DFT results

## ZnLiCsTe₂ (I4̄m2, no. 119)
r²SCAN results
calculated smallest direct gap: 2.021 eV

## ordered Ge₀.₅Sn₀.₅Te (P4/mmm, no. 123)
GAM results
bulk modulus B: 32 GPa

## Pd₂La₃O₇ (I4/mmm, no. 139)
HSE06 results
remark: doubtful: it includes the strain energy of another functional's geometry
heat of formation: -2.14 eV/atom

## Pt₂Zr₂S₃Se₅ (Pm, no. 6)
rev-vdW-DF2 results
volume: 22.1 A^3/atom

## Hg₃BeSeTe₃ (Amm2, no. 38)
HSE12s results
calculated smallest direct gap: 0.630 eV

## Mo₃VSe₇Te (P3m1, no. 156)
optB88-vdW results
net magnetization: 0.07 Bohr magnetons per atom

## VNbB₂ (P2₁/m, no. 11), P21/m ordered phase, 40% dissimilar pairs
MS-PBEl results
DOS within ~0.4 eV of EF: 0.287 states/eV per atom

## ferberite (FeWO4) (P2/c), +2.25% biaxial strain in the (001) plane
optB88-vdW results
net magnetization: 0.67 Bohr magnetons per atom

## InBN₂ (R3m, no. 160)
HSE06 results
calculated smallest direct gap: 2.051 eV
harmonic mean of the directional hole effective masses: 0.441 m₀

## CuCa (Pm3̄m, no. 221), keeping the CaZn lattice
mBEEF results
DOS within ~0.2 eV of EF: 0.822 states/eV per atom
average Fermi velocity: 5.835 10⁵ m/s

## EuGe₃ (P6₃/mmc, no. 194)
PBEsol results
heat of formation: -0.47 eV/atom

## ScSiGe (Cmcm, no. 63)
HSE06 results
calculated energy gap: 0.00 eV

## Pd₅Co (Cmmm, no. 65), P = 2.5 GPa
PET-OMat-S (machine-learned potential) results
volume: 14.5 A^3/atom

## C₄H₁₂Sb₁₀S₈ (P1̄, no. 2), P = 2 GPa
rev-vdW-DF2 results
calculated energy gap: 0.71 eV

## Ni₃Co₃W₂ (R32, no. 155), (0001)-plane biaxial strain: +2.25%, cell clamped out of plane
PBEsol results
DOS within ~0.2 eV of EF: 0.818 states/eV per atom
E(ε) − E(0): 22.26 meV atom⁻¹
direction-averaged in-plane stress σip (positive for tension): 13.20 GPa

## Co₅Ir (P6̄2m, no. 189)
PBEsol results
heat of formation: 0.01 eV/atom

## Y3Ni2Hg3 (P-62m)
r²SCAN results
volume: 21.4 A^3/atom

## SrCrF6 (R-3m)
mBEEF results
volume: 12.9 A^3/atom
expt.: volume = 12.52 Å³/atom (diffraction)

## Ga₂Ir₄Sr₄SiGe (I4mm, no. 107)
PET-OMat-S (machine-learned potential) results
remark: without LO-TO splitting
highest Γ-point phonon frequency: 366 cm⁻¹

## Ru
HSE12s results
calculated energy gap: 0.00 eV
expt.: band gap = 0 eV (hexagonal, a metal, no gap)

## C20H16Br2 (P-1), at 4.5 GPa
PET-OMat-S+D3(BJ) (machine-learned potential) results
volume: 8.4 A^3/atom
expt.: C20H16Br2 (P-1) at ambient pressure: volume = 10.60 Å³/atom (133 K, diffraction)

## IrLa₂O₅ (I4/m, no. 87)
MACE-MPA-0 (machine-learned potential) results
elastic constant C44: 42.67 GPa
Poisson's ratio (Voigt–Reuss–Hill average): 0.330
polycrystalline longitudinal sound velocity: 4.958 km s⁻¹
speed of sound (shear waves, polycrystal): 2.497 km s⁻¹
ΘD (elastic): 335.9 K

## Ag₃RuCa₂O₆ (C2/m, no. 12)
r²SCAN results
heat of formation: -1.58 eV/atom

## Y₃ScGeBiS₂ (Pm, no. 6)
HSE06 results
calculated energy gap: 0.00 eV